{"compound": "P3N5", "space_group": "Imm2", "expt.": "volume = 9.25 Å³/atom (diffraction)", "method": "DFT (PBE)", "cell volume per atom [A^3/atom]": 10.3}
{"compound": "PbReO4Cl", "space_group": "Pmn2_1, No. 31", "method": "hybrid DFT (HSE06)", "calculated direct gap Eg^dir [eV]": 4.48}
{"compound": "SrFeO4 (strontium ferrate(VI))", "space_group": "I4_1/amd, No. 141", "method": "DFT (PBE)", "ΔEf [eV/atom]": -1.75}
{"compound": "NaCdI3", "space_group": "Fmmm, No. 69", "method": "hybrid DFT (HSE06)", "calculated direct gap Eg^dir [eV]": 4.16, "mass density [g/cc]": 2.64, "energy above the lowest-energy combination of other phases [meV per atom]": 51}
{"compound": "Sc4Ru7SiAs5", "space_group": "I4mm, No. 107", "method": "a learned potential, quasi-harmonic to first order, on a structure that the potential relaxed and DFT didn't", "thermal expansion coefficient along the c axis at 300 K from a machine-learned potential [×10⁻⁶ K⁻¹]": 8.6}
{"compound": "Gd2CBr", "space_group": "R-3m", "method": "r2SCAN+rVV10", "largest atomic magnetic moment [μB]": 7.03, "magnetization [T]": 2.01, "magnitude of the spin polarisation P at the Fermi energy [%]": 22, "lowest energy among non-FM spin configurations, referenced to FM [meV per magnetic atom]": 4.9}
{"compound": "V2WO6", "space_group": "P-31m, No. 162", "expt.": "V2WO6 (P42/mnm): density = 6560 kg/m³", "method": "DFT (r2SCAN)", "mass density [g/cc]": 6.96, "energy above the lowest-energy combination of other phases [meV per atom]": 25, "cohesive energy [eV/atom]": 6.33, "D(EF) [per eV per atom]": 0.29}
{"compound": "Lu2BeC2", "space_group": "I4/mmm, No. 139", "method": "DFT (r2SCAN)", "net spin moment [μB per atom]": 0.00}
{"compound": "O3-NaScO2", "space_group": "R-3m", "system": "no spin", "method": "DFT (r2SCAN)", "mass density [g/cc]": 3.56, "cohesive energy [eV/atom]": 5.81}
{"compound": "HS2O4Cl3", "space_group": "P1, No. 1", "method": "r2SCAN+D4", "cell volume per atom [A^3/atom]": 18.1}
{"compound": "Ra4SrUO8", "space_group": "C2", "method": "r2SCAN with spin-orbit coupling", "VB-edge spin splitting Δv from r2SCAN [meV]": 18, "spin splitting at the bottom of the conduction band with the r2SCAN meta-GGA [meV]": 1, "Rashba parameter at the conduction band minimum (r2SCAN) [eV Å]": 0.01, "r2SCAN VBM valley splitting [meV]": 0.000}
{"compound": "CoV2O6 (cobalt(II) metavanadate)", "space_group": "I4/mmm, No. 139", "method": "r2SCAN+U", "ΔEf [eV/atom]": -2.09}
{"compound": "Pb2HfMoO6", "space_group": "P-1, No. 2", "method": "r2SCAN+U", "largest atomic magnetic moment [μB]": 1.10, "magnetization [T]": 0.00, "lowest energy among non-FM spin configurations, referenced to FM [meV per magnetic atom]": -22}
{"compound": "CrCl2 (chromium dichloride)", "space_group": "Immm, No. 71", "expt.": "CrCl2 (Pnnm): ordered moment = 3.68 μB (for Cr, 4.2 K)", "method": "r2SCAN+U+rVV10", "largest atomic magnetic moment [μB]": 3.39, "magnetization [T]": 0.00, "lowest energy among non-FM spin configurations, referenced to FM [meV per magnetic atom]": -16}
{"compound": "MnCrF6", "space_group": "P2/m", "method": "r2SCAN+U", "mass density [g/cc]": 3.43, "energy above the lowest-energy combination of other phases [meV per atom]": 46}
{"compound": "NbNiPt", "space_group": "P4_2nm, No. 102", "system": "no spin", "method": "DFT (r2SCAN)", "cell volume per atom [A^3/atom]": 14.7}